Calculated properties

Within HSE, Ta substituting for Y in orthorhombic LaYO3 [Pnma] (1 in 8) is found to have a calculated widest gap in the density of states around EF of 4.206 eV, a calculated HOMO-LUMO gap of 1.544 eV, a cell spin magnetic moment of 2 Bohr magnetons and a largest single-site spin moment (m_max) of 1.188 Bohr magnetons.
W2MoSe2Te4 [P3m1, No. 156] was studied in r²SCAN+rVV10, where its calculated widest gap in the density of states around EF equals 0.484 eV and its calculated HOMO-LUMO gap equals 0.484 eV.
Rh substituting for W in tetragonal WO3 [P4/ncc] (1 in 8) was studied in r²SCAN0, where its calculated widest gap in the density of states around EF equals 1.451 eV, its calculated HOMO-LUMO gap equals 1.451 eV, its cell spin magnetic moment equals 3 Bohr magnetons and its largest single-site spin moment (m_max) equals 1.092 Bohr magnetons. Experiment gives WO3 (P21/c) a band gap of 2.8 eV (n-type).
Within r²SCAN+D3(BJ)-ATM, H substituting for O in CaZrTeO6 [P312] (1 in 18) is found to have a calculated widest gap in the density of states around EF of 2.009 eV and a calculated HOMO-LUMO gap of 0.350 eV.
Within WC, platinum incorporated on the titanium sublattice in cubic SrTiO3 (1 out of 8) is found to have a calculated widest gap in the density of states around EF of 1.772 eV and a calculated HOMO-LUMO gap of 1.772 eV. Experimentally, undoped SrTiO3 (cubic perovskite, Pm-3m) has a band gap of 3.25 eV.
A neutral oxygen vacancy (site 2 of 2) in Ti2VO6 [P42/mnm, No. 136] (36-atom simulation cell) was studied in HSE (remark: doubtful), where its calculated widest gap in the density of states around EF equals 0.919 eV.
Tellurium incorporated on the sulfur sublattice (site 1 of 4) in RbSbS2 [P-1, No. 2] (1 out of 16) was studied in r²SCAN50, where its calculated widest gap in the density of states around EF equals 4.521 eV and its calculated HOMO-LUMO gap equals 4.521 eV.
Within RS-DDH, BaCaSn2O6 [Pmn21, No. 31] is found to have a calculated widest gap in the density of states around EF of 3.996 eV and a calculated HOMO-LUMO gap of 3.996 eV.
Within r²SCANh, Ga substituting for Ge in NaGeSbO5 [C2/c] (1 in 6) is found to have a calculated widest gap in the density of states around EF of 3.125 eV, a calculated HOMO-LUMO gap of 0.555 eV, a cell spin magnetic moment of 1 Bohr magnetons and a largest single-site spin moment (m_max) of 0.295 Bohr magnetons.
P substituting for Se (site 2 of 3) in Ba2Se3S [P1] (1 in 18) was studied in DD-PBE0, where its calculated widest gap in the density of states around EF equals 1.516 eV, its calculated HOMO-LUMO gap equals 1.516 eV, its cell spin magnetic moment equals 1 Bohr magnetons and its largest single-site spin moment (m_max) equals 0.305 Bohr magnetons.
Zirconium incorporated on the calcium sublattice in CaAl2O4 [P21/m, No. 11] (1 out of 4) was studied in HSE, where its calculated widest gap in the density of states around EF equals 4.380 eV, its calculated HOMO-LUMO gap equals 1.595 eV, its cell spin magnetic moment equals 2 Bohr magnetons and its largest single-site spin moment (m_max) equals 1.208 Bohr magnetons.
Within r²SCAN, calcium incorporated on the antimony sublattice (site 2 of 2) in trigonal GeSb4Te7 (1 out of 12) is found to have a calculated widest gap in the density of states around EF of 0.356 eV and a calculated HOMO-LUMO gap of 0.000 eV. When GeSb4Te7 (amorphous) is measured, the optical gap is 0.5 eV (film, optical transmission).
Within DD-r²SCANH, a neutral cesium self-interstitial in Cs2SeCl6 [Fm-3m, No. 225] (36-atom simulation cell) (remark: doubtful) is found to have a calculated widest gap in the density of states around EF of 3.091 eV.
Within HSE, Zn3Se2Te [I-4m2, No. 119] is found to have a calculated widest gap in the density of states around EF of 1.987 eV and a calculated HOMO-LUMO gap of 1.987 eV.
Cd4Al6O12S [I-43m] was studied in DD-r²SCANH, where its calculated widest gap in the density of states around EF equals 6.062 eV and its calculated HOMO-LUMO gap equals 6.062 eV.
Yttrium incorporated on the silver sublattice in chalcopyrite AgGaTe2 (1 out of 8) was studied in HSE, where its calculated widest gap in the density of states around EF equals 1.029 eV and its calculated HOMO-LUMO gap equals 0.000 eV. When undoped AgGaTe2 (chalcopyrite, I-42d) is measured, the band gap is 1.35 eV.
Mercury incorporated on the aluminum sublattice (next to 1 As and 3 P) in In2AlPAs2 [P3m1, No. 156] (1 out of 8) was studied in HSE, where its calculated widest gap in the density of states around EF equals 1.055 eV and its calculated HOMO-LUMO gap equals 0.000 eV.
Within HSE, sulfur incorporated on the bromine sublattice in K4OBr2 [I4/mmm, No. 139] (1 out of 10) is found to have a calculated widest gap in the density of states around EF of 2.144 eV, a calculated HOMO-LUMO gap of 0.000 eV, a cell spin magnetic moment of 1 Bohr magnetons and a largest single-site spin moment (m_max) of 0.235 Bohr magnetons.
Within DD-RSH-CAM+SOC, Ba2CdZnO2S2 [P3m1, No. 156] is found to have a calculated widest gap in the density of states around EF of 3.990 eV and a calculated HOMO-LUMO gap of 3.990 eV.
Within r²SCAN, tellurium incorporated on the selenium sublattice in ordered Mg0.25Zn0.75Se [P-43m, No. 215] (1 out of 16) is found to have a calculated widest gap in the density of states around EF of 2.032 eV and a calculated HOMO-LUMO gap of 2.032 eV.
ScInGaN3 [C2, No. 5] was studied in HSE12s, where its calculated widest gap in the density of states around EF equals 3.233 eV and its calculated HOMO-LUMO gap equals 3.233 eV.
Within HSE, a neutral Hg-on-Cd antisite (site 7 of 7) in Cd7HgS8 [P3m1] (48-atom cell) is found to have a calculated widest gap in the density of states around EF of 1.597 eV and a calculated HOMO-LUMO gap of 1.597 eV.
Within r²SCAN, a neutral copper interstitial defect in Hg2GeSe4 [I-4, No. 82] (35-atom simulation cell) is found to have a calculated widest gap in the density of states around EF of 0.493 eV and a calculated HOMO-LUMO gap of 0.000 eV. Experimentally, undoped Hg2GeSe4 (I-4) has a band gap of 1.17 eV (powder, UV-vis diffuse reflectance).
Within HSE, a neutral yttrium vacancy (site 2 of 2) in MgY2HfO6 [R3, No. 146] (40-atom simulation cell) is found to have a calculated widest gap in the density of states around EF of 4.153 eV, a calculated HOMO-LUMO gap of 1.774 eV, a cell spin magnetic moment of 3 Bohr magnetons and a largest single-site spin moment (m_max) of 0.726 Bohr magnetons.
Rubidium incorporated on the potassium sublattice in KIBr6 [C2/m, No. 12] (1 out of 4) was studied in GGA-PBEsol, where its calculated widest gap in the density of states around EF equals 0.935 eV and its calculated HOMO-LUMO gap equals 0.935 eV.
A neutral silicon vacancy in Ba3SiO [Imma, No. 74] (30-atom simulation cell) was studied in GGA-PBEsol, where its calculated widest gap in the density of states around EF equals 0.220 eV. In the lab, undoped Ba3SiO (orthorhombic inverse perovskite, Pnma) shows a band gap of 0.62 eV (ceramic, 300 K, diffuse reflectance).
Within HISS, cobalt incorporated on the iron sublattice in K2FeC4O4 [Fddd, No. 70] (1 out of 4) is found to have a calculated widest gap in the density of states around EF of 2.623 eV, a calculated HOMO-LUMO gap of 1.101 eV, a cell spin magnetic moment of 1 Bohr magnetons and a largest single-site spin moment (m_max) of 0.376 Bohr magnetons.
A neutral Ca vacancy in BaCaGeS4 [P21/m] (56-atom cell) was studied in r²SCAN, where its calculated widest gap in the density of states around EF equals 2.870 eV and its calculated HOMO-LUMO gap equals 0.000 eV.
ZrSnPt2S8 [P3m1] was studied in r²SCAN0, where its calculated widest gap in the density of states around EF equals 1.683 eV and its calculated HOMO-LUMO gap equals 1.683 eV.
Within HSE, a neutral selenium vacancy in CuHg2GaSe4 [I-42m, No. 121] (32-atom simulation cell) is found to have a calculated widest gap in the density of states around EF of 1.090 eV and a calculated HOMO-LUMO gap of 1.090 eV.
Within vdW-DF3-opt2, tantalum incorporated on the magnesium sublattice in chalcopyrite MgGeP2 (dopant: Ta, 25%) is found to have a calculated widest gap in the density of states around EF of 0.299 eV and a calculated HOMO-LUMO gap of 0.000 eV. Experiment gives undoped MgGeP2 (sphalerite, F-43m) a band gap of 2.0 eV.
A neutral antimony self-interstitial in Al6As5Sb [R3, No. 146] (48-atom simulation cell) was studied in HSE12s, where its calculated widest gap in the density of states around EF equals 0.762 eV, its calculated HOMO-LUMO gap equals 0.579 eV, its cell spin magnetic moment equals 1 Bohr magnetons and its largest single-site spin moment (m_max) equals 0.308 Bohr magnetons.